crystal & space group & method & cell volume per atom [Å³ per atom] & measured \\
\hline
Ca2B2SiO7 & P-421m & HSE06 hybrid DFT & 10.1 & volume 10.19 Å³/atom (diffraction) \\